When Se at the I position (site 1 of 4) in TlAlI4 (P21/c, monoclinic) (1 of 16 replaced) is calculated with DFT-r2SCAN, the net spin magnetic moment per cell is 1 μ_B and the highest spin magnetic moment among all atomic sites is 0.378 μ_B. We ran HISS on a neutral Au vacancy (next to 8 Au, 1 Ba and 5 Pd) in BaPd5Au7 (C2) (26-atom cell) and found that its electronic density of states near the Fermi level (within about 0.4 eV) is 0.285 states/eV per atom. We ran DFT (LDA) on Ca6Ag16N (Im-3m, cubic) and found that its electronic density of states near the Fermi level (within about 0.4 eV) is 0.369 states/eV per atom. When neutral interstitial Sr in SrCaMo2O8 (I-4m2, tetragonal) (supercell of 36 atoms) is calculated with MS-PBEl, the net spin magnetic moment per cell is 0.001 μ_B and the highest spin magnetic moment among all atomic sites is 0.000 μ_B. We ran DFT-HSE06 on Ni at the Cu position (site 2 of 2) in D0a Cu3Al (1 of 24 replaced) and found that its electronic density of states near the Fermi level (within about 0.4 eV) is 0.252 states/eV per atom. When Ga at the Ge position (site 2 of 3) in Ca2Cu3AlGe4 (P-4m2, tetragonal) (doped with 12.5% gallium) is calculated with DFT-HSE06, the electronic density of states near the Fermi level (within about 0.4 eV) is 0.211 states/eV per atom. We ran DFT-HSE06 on Sb at the Se position in AgGaSSe (I212121, orthorhombic) (doped with 10% antimony) (remark: doubtful) and found that its computed max. energy gap near E_F is 0.796 eV. In experiments on AgGaSSe (alloy, I-42d), the band gap is 2.33 eV (nanostructure, UV-vis absorption edge extrapolation). When a neutral vacancy on the Hf sublattice (site 2 of 2) in Hf3TaSe8 (P-3m1, trigonal) (36-atom supercell, elemental reference states) is calculated with r2SCAN+rVV10 (remark: doubtful: it includes the strain energy of another functional's geometry), the energy of formation is 8.10 eV.